{"formula": "PdSn₄", "sg": "P4/nbm, #125", "xc": "rev-vdW-DF2", "remark": "doubtful: it includes the strain energy of another functional's geometry", "formation energy [eV atom⁻¹]": -0.2, "expt.": "PdSn4 (Ccce): formation enthalpy -135 kJ/mol"}
{"formula": "CoCu₈FePt₆", "sg": "P-1, #2", "xc": "DFT-PBEsol", "formation energy [eV atom⁻¹]": -0.1}
{"formula": "CoIrNb", "sg": "P6₃/mmc, #194", "xc": "DFT (LDA)", "remark": "doubtful: it includes the strain energy of another functional's geometry", "formation energy [eV atom⁻¹]": -0.4}
{"formula": "AuSe₃SrY", "sg": "Cmcm, #63", "xc": "DFT-r2SCAN", "formation energy [eV atom⁻¹]": -1.7}
{"formula": "BaCa₂MgO₈SiSn", "sg": "P3, #143", "xc": "optPBE-vdW", "formation energy [eV atom⁻¹]": -2.8}
{"formula": "Ag₄AuIn", "sg": "P3m1, #156", "xc": "PET-OMat-S (machine-learned potential)", "formation energy [eV atom⁻¹]": 0.0}
{"formula": "Br₃CsK₂", "sg": "Immm, #71", "xc": "PBEsol+D3(BJ)", "remark": "doubtful: it includes the strain energy of another functional's geometry", "formation energy [eV atom⁻¹]": -2.0}
{"formula": "Ca₄GeO₈Si", "sg": "Cmmm, #65", "xc": "DFT-PBEsol", "formation energy [eV atom⁻¹]": -2.8}